ordered In₀.₅Al₀.₅Ag₃ (No. 187)
functional: HISS
calculated VBM–CBM gap: 0.00 eV

ZrP₂O₆F₂ (No. 164), (0001) in-plane biaxial strain of +3%, no out-of-plane cell relaxation
functional: TASK
calculated VBM–CBM gap: 5.33 eV

TaNbPd4 (C2/m)
functional: DFT (PBEsol)
calculated VBM–CBM gap: 0.00 eV

ordered Cd₀.₂₅Hg₀.₂₅Zn₀.₅Se (No. 111), sheared by +1.5% between the [110] and [001] axes
functional: DD-r2SCANH
calculated VBM–CBM gap: 1.50 eV

PbSi₄GeC₄ (No. 8)
functional: optB88-vdW
calculated VBM–CBM gap: 0.00 eV

Cs₂BaCl₂Br₂ (No. 139), using the Cs₂PbCl₂Br₂ cell parameters
functional: M08-HX
calculated VBM–CBM gap: 6.87 eV

ordered NbS₁.₅Se₀.₅ (No. 6)
functional: HSE06+D3(BJ)
calculated VBM–CBM gap: 0.00 eV

ordered GaP₀.₆Sb₀.₄ (No. 160), +1% (112̄0) biaxial strain
functional: DFT (PBEsol)
calculated VBM–CBM gap: 0.00 eV

ordered Mg₀.₂Zn₀.₈Se₀.₂Te₀.₈ (No. 44), using the CdZn₄SeTe₄ cell parameters
functional: DD-r2SCANH+SOC
calculated VBM–CBM gap: 2.39 eV

K₂H₆GeO₆ (No. 148)
functional: r2SCAN0
calculated VBM–CBM gap: 7.35 eV

Mg₂CdTeSe₂ (No. 4)
functional: WC
calculated VBM–CBM gap: 1.83 eV

CsNO₃ (No. 155)
functional: DFT-LDA
calculated VBM–CBM gap: 2.89 eV

MnP-type NiSi (No. 62), +2.25% axial strain in the [010] direction
functional: r2SCAN meta-GGA
calculated VBM–CBM gap: 0.00 eV
experimental value: unstrained NiSi (Pnma): band gap 0 eV (a metal, no gap)

Ba₃MgTe₄ (No. 221)
functional: CAM-B3LYP
calculated VBM–CBM gap: 2.56 eV

CoPt₃ (No. 12), +2.4% (001) biaxial strain
functional: PBEsol+DMFT
calculated VBM–CBM gap: 0.00 eV

ordered Sc₀.₅Ga₀.₅N (No. 26), using the ScAlN₂ cell parameters
functional: HSE06 hybrid DFT
calculated VBM–CBM gap: 2.71 eV

PtAl4Si (P4/mmm)
functional: HSE12s
calculated VBM–CBM gap: 0.00 eV

TaMoVCrC₂ (No. 99)
functional: MS-PBEl
calculated VBM–CBM gap: 0.00 eV

Ga₆P₃Sb₂As (No. 8)
functional: HSE06 hybrid DFT
calculated VBM–CBM gap: 1.00 eV

Pt₂NiAl₃ (No. 160), (112̄0) in-plane biaxial strain of +1%, no out-of-plane cell relaxation
functional: HSE06 hybrid DFT
calculated VBM–CBM gap: 0.00 eV

Sn4O2F2IBr (Cmm2)
functional: revM11
calculated VBM–CBM gap: 7.03 eV

Sr2In2O2Te3 (C2/m), on the lattice of Sr2Bi2O2Te3
functional: HISS
calculated VBM–CBM gap: 1.00 eV

IrN₂ (No. 14), -1.2% (010) biaxial strain
functional: HSE06 hybrid DFT
calculated VBM–CBM gap: 1.30 eV

ordered CdS₀.₇₅Se₀.₁₂₅Te₀.₁₂₅ (No. 160), +1% axial strain in the [0001] direction
functional: DFT-LDA
calculated VBM–CBM gap: 0.00 eV

Rb₃SO₄F (No. 215)
functional: HSE06 hybrid DFT
calculated VBM–CBM gap: 6.36 eV

SnSi₂ (No. 119)
functional: GW (G0W0 from r2SCAN)
calculated VBM–CBM gap: 0.76 eV

K₂MnCl₅Br (No. 107)
functional: r2SCAN0
calculated VBM–CBM gap: 2.23 eV

MgBeSe₂ (No. 26)
functional: MS2
calculated VBM–CBM gap: 3.51 eV

CrCu₈ (No. 139)
functional: HSE06 hybrid DFT
calculated VBM–CBM gap: 0.00 eV

ScZn2Si (P4/mmm)
functional: HSE06 hybrid DFT
calculated VBM–CBM gap: 0.00 eV

NaSe (No. 71)
functional: HSE06 hybrid DFT
calculated VBM–CBM gap: 0.00 eV

NiAg₃In₂ (No. 6), using the AuAg₃In₂ cell parameters
functional: HSE06 hybrid DFT
calculated VBM–CBM gap: 0.00 eV